Simulation summary

DFT-r2SCAN predicts that InAm2NbO7 (Imma) has a spin splitting between the valence band edges of 2.03 eV and a spin splitting between the conduction band edges of 1.05 eV.

r²SCAN+rVV10 gives C6H5IO (P21/c) a number of 5p electrons per iodine atom in filled states of 3.7 and an iodine 5p band centre (filled states only, valence band top at zero) of -3.42 eV.

r²SCAN+rVV10 gives C₁₂H₁₁ClN₄O (P1̄, triclinic) a splitting of the top two valence bands of 0.01 eV.

r²SCAN+rVV10 gives C₂₆H₂₄N₂O₆ (P1̄, triclinic) a 11 component of the elastic stiffness tensor in Voigt notation of 14.3 GPa, a 12 component of the elastic stiffness tensor in Voigt notation of 12.3 GPa, a 13 component of the elastic stiffness tensor in Voigt notation of 11.3 GPa, a 22 component of the elastic stiffness tensor in Voigt notation of 22.8 GPa, a 23 component of the elastic stiffness tensor in Voigt notation of 7.5 GPa and a 33 component of the elastic stiffness tensor in Voigt notation of 29.8 GPa.

DFT-r2SCAN gives Hf₄Ir₇Si₆ (Im3̄m, cubic) a bulk elastic modulus of 236 GPa.

DFT-r2SCAN gives BaCu3Ga (Imma) an EFG tensor eigenvalue V_zz for Ba of -5.73 ×10²¹ V/m², an electric field gradient asymmetry η at the barium nucleus of 0.07, a magnitude of C_Q(Ba) of 32.7 MHz, a position of the highest-frequency peak in the barium NQR spectrum of 16.4 MHz, an EFG tensor eigenvalue V_zz for Ga of 5.25 ×10²¹ V/m² and an electric field gradient asymmetry η at the gallium nucleus of 0.60.

DFT-r2SCAN gives Li₅CuS₃ (C2/c, monoclinic) a m_e* (DOS) of 0.50 m0, a conduction-band effective DOS at 300 K of 8.8e+18 cm^-3, an energy separation to the next conduction band of 0.00 eV, a hole effective mass of 1.3 m0, a hole density-of-states effective mass of 2.4 m0 and a valence band effective density of states N_v at 300 K of 9.5e+19 cm^-3.

DFT-r2SCAN predicts that BaIrO3 (Cmcm) has an EFG tensor eigenvalue V_zz for Ba of 16.5 ×10²¹ V/m², an electric field gradient asymmetry η at the barium nucleus of 0.54, a magnitude of C_Q(Ba) of 94.3 MHz and a position of the highest-frequency peak in the barium NQR spectrum of 49.4 MHz.

DFT-HSE06 predicts that BaTe (barium telluride) (P6₃/mmc, hexagonal) has a calculated minimum vertical gap between the valence and conduction bands of 2.35 eV, a calculated E_g^SOC of 1.90 eV and a calculated lowest direct energy gap with spin–orbit effects of 2.21 eV.

DFT-r2SCAN gives CaCuTi(PO4)3 (R3c) a m_e* (DOS) of 14 m0, a conduction-band effective DOS at 300 K of 1.3e+21 cm^-3, a ΔE to next CB (same spin) of 0.00 eV, a hole effective mass of 2.3 m0, a hole density-of-states effective mass of 2.5 m0 and a valence band effective density of states N_v at 300 K of 1e+20 cm^-3.

DFT-r2SCAN predicts that Mn₃TiS₆ (R3, rhombohedral) has a bulk elastic modulus of 84 GPa.

r²SCAN+rVV10 predicts that CdSn₂S₂Br₂ (C2/m, monoclinic) has a cell volume per atom of 28 Å^3/atom.

r²SCAN+rVV10 shifted to the HSE06 gap predicts that LiPaSb2S6 (R3) has an ordinary refractive index at 589 nm of 3.24 and a refractive index along the c axis at 589 nm of 3.13.

r²SCAN+rVV10 gives C8H15Cl3HgN2 (Cc) a number of 2p electrons per carbon atom in filled states of 3.0, a carbon 2p band centre (filled states only, valence band top at zero) of -4.41 eV, a number of 3p electrons per chlorine atom in filled states of 5.6 and a chlorine 3p band centre (filled states only, valence band top at zero) of -1.15 eV.

DFT-r2SCAN gives MgPtIn₄ (I4/mcm, tetragonal) a number of 5d electrons per platinum atom in filled states of 9.1, an occupied Pt 5d band center relative to the Fermi level of -3.68 eV, a number of 5s electrons per indium atom in filled states of 1.2, an occupied In 5s band center relative to the Fermi level of -5.35 eV, a number of 5p electrons per indium atom in filled states of 2.1 and an occupied In 5p band center relative to the Fermi level of -3.37 eV.

DFT-r2SCAN predicts that Cs₂LiH₃ (Cmcm, orthorhombic) has an electron effective mass along b of 0.70 m0, a conduction-band effective mass along a of 0.82 m0 and an effective electron mass in the c direction of 0.83 m0.

DFT-r2SCAN predicts that Y₄ScPd₅ (P4/mmm, tetragonal) has a plasma frequency of 5.74 eV, a v_F,rms of 6.73 ×10⁵ m/s, a λ × ρ_0 of 10.4 ×10⁻¹⁶ Ω m², a ħω_p,min of 5.23 eV, an ω_p,max of 5.98 eV and a resistivity × MFP along the best axis of 9.63 ×10⁻¹⁶ Ω m².

r²SCAN+rVV10 predicts that C₁₀H₈Cl₃N₃OS (P1̄, triclinic) has a number of 2p electrons per carbon atom in filled states of 2.6, a carbon 2p band centre (filled states only, valence band top at zero) of -5.84 eV, a number of 1s electrons per hydrogen atom in filled states of 0.7, a hydrogen 1s band centre (filled states only, valence band top at zero) of -5.61 eV, a number of 2p electrons per oxygen atom in filled states of 4.3 and an oxygen 2p band centre (filled states only, valence band top at zero) of -3.98 eV.

r²SCAN+rVV10 predicts that SrZnCl₄ (I4₁/a, tetragonal) has an EFG tensor eigenvalue V_zz for Sr of -0.38 ×10²¹ V/m², an electric field gradient asymmetry η at the strontium nucleus of 0.00, a magnitude of C_Q(Sr) of 2.81 MHz, a position of the highest-frequency peak in the strontium NQR spectrum of 0.469 MHz, an EFG tensor eigenvalue V_zz for Zn of 2.38 ×10²¹ V/m² and an electric field gradient asymmetry η at the zinc nucleus of 0.00.

DFT-r2SCAN gives Cu₂TiSb (P4/mmm, tetragonal) a density of states at the Fermi energy of 0.42 per eV per atom.

DFT-r2SCAN gives Pd₄AuSn (C2/m, monoclinic) a first-neighbor distance r(Pd–Pd) of 2.79 Å, a shortest Pd–Sn bond length of 2.79 Å and a shortest Pd–Au bond length of 2.82 Å.

DFT-r2SCAN gives Ca2RuIrSi2 (P-4m2) a ⟨q_Bader⟩(Ca) of 1.35 e, a ⟨q_Bader⟩(Ru) of -0.92 e, a ⟨q_Bader⟩(Ir) of -1.76 e and a ⟨q_Bader⟩(Si) of -0.01 e.

DFT-r2SCAN gives MnTi₂Te₄ (C2/m, monoclinic) a cell volume per atom of 26 Å^3/atom.

DFT-r2SCAN gives HfTiGa₂ (P4/mmm, tetragonal) an EFG tensor eigenvalue V_zz for Hf of 7.16 ×10²¹ V/m², an electric field gradient asymmetry η at the hafnium nucleus of 0.06, a magnitude of C_Q(Hf) of 584 MHz, a position of the highest-frequency peak in the hafnium NQR spectrum of 125 MHz, an EFG tensor eigenvalue V_zz for Ti of 3.14 ×10²¹ V/m² and an electric field gradient asymmetry η at the titanium nucleus of 0.08.

DFT-HSE06 predicts that LaSF (P63/mmc) has a calculated bandgap energy of 2.9 eV. Measurements on LaSF (P4/nmm) find an optical gap of 2.8 eV (at an unstated temperature).

DFT-HSE06 predicts that NaHg₂OsO₄ (I4̄m2, tetragonal) has a largest sphere-integrated Os moment magnitude of 0.33 Bohr magnetons.

DFT-r2SCAN predicts that Sr₂Cu₅Al₅ (Pmmm, orthorhombic) has a ⟨q_Bader⟩(Sr) of 1.30 e, a ⟨q_Bader⟩(Cu) of -1.06 e and a ⟨q_Bader⟩(Al) of 0.54 e.

DFT-r2SCAN predicts that Sc₈SnSb₅ (I4̄, tetragonal) has a net spin moment of 0.4 Bohr magnetons per atom.

DFT-HSE06 predicts that K₄MnCl₆ (potassium hexachloromanganate(II)) (Im3̄m, cubic) has a largest sphere-integrated Mn moment magnitude of 4.51 Bohr magnetons.

DFT-r2SCAN gives Rb₂Ti(IO₃)₆ (R3̄, rhombohedral) a m_h (∥ ab) of 7.2 m0 and a m*_h,∥c of 4.0 m0.

DFT-r2SCAN predicts that Ni₅InSe (P4/mmm, tetragonal) has a shortest Ni–Se bond length of 2.35 Å, a shortest Ni–In bond length of 2.62 Å and a first-neighbor distance r(Ni–Ni) of 2.62 Å.

r²SCAN+rVV10 shifted to the HSE06 gap gives C5H5BO4 (P21/c) a refractive index for 589 nm light polarised at an angle of 26° to the a-axis of 1.51, a refractive index n_b at 589 nm of 1.91 and a 589 nm refractive index for polarization 32° off the c-axis of 1.95.